Calculated properties

Calculations on PdMg3 in Pm-3m with LAK yield an enthalpy of formation of -0.3 eV atom⁻¹. Calculations on ordered Sc0.5Ga0.5N in R-3m with SevenNet-0 (machine-learned potential) yield an enthalpy of formation of -1.0 eV atom⁻¹. With PBE, we obtain for ScInBN3 in P-3m1 an enthalpy of formation of -0.1 eV atom⁻¹. Calculations on SrC2N2S2 in C2/c with optB88-vdW (remark: doubtful: it includes the strain energy of another functional's geometry) yield an enthalpy of formation of -0.6 eV atom⁻¹. Calculations on ordered Si2.5Ge0.5N4 in Pm with SevenNet-0 (machine-learned potential) yield an enthalpy of formation of -1.0 eV atom⁻¹. Calculations on ordered CsGeCl1.5Br1.5 in P-4m2 with PBEsol (remark: doubtful: it includes the strain energy of another functional's geometry) yield an enthalpy of formation of -1.3 eV atom⁻¹. Calculations on Sr2TiMoS6 in I4/m with MACE-MPA-0 (machine-learned potential) yield an enthalpy of formation of -1.3 eV atom⁻¹. Calculations on ordered YSc0.5Al0.25In0.25N2 in Pm with PBEsol (remark: doubtful: it includes the strain energy of another functional's geometry) yield an enthalpy of formation of -1.5 eV atom⁻¹. Calculations on GeBi4Te7 in P-3m1 with optB88-vdW (remark: doubtful: it includes the strain energy of another functional's geometry) yield an enthalpy of formation of -0.2 eV atom⁻¹. In experiments on it, the formation enthalpy is -231.7 kJ/mol (powder, 298 K, EMF of concentration cells). Calculations on ordered Cd0.25Zn0.75S in P3m1 with SevenNet-0 (machine-learned potential) yield an enthalpy of formation of -0.7 eV atom⁻¹. With PET-OMAD-S (machine-learned potential), we obtain for ordered PbS0.875Se0.125 in Fmm2 (remark: doubtful: it includes the strain energy of another functional's geometry) an enthalpy of formation of -0.5 eV atom⁻¹. Calculations on SrCrGe2O7 in Cmcm with PBE+U yield an enthalpy of formation of -2.3 eV atom⁻¹.